Calculated properties

## UCu2Si2 in P4/nmm
DFT-r2SCAN results
DOS within ~0.4 eV of E_F: 0.627 states/eV per atom
near-E_F spin polarization: 52.24 %
maximum local spin moment: 2.176 μB
experiment: UCu2Si2 (I4/mmm): ordered moment 2 μB (for U, neutron powder diffraction)

## Pb8Mg2TeS5Se4 in Amm2
DFT-r2SCAN results
hole effective mass m_h* harmonically averaged over directions: 0.250 m_e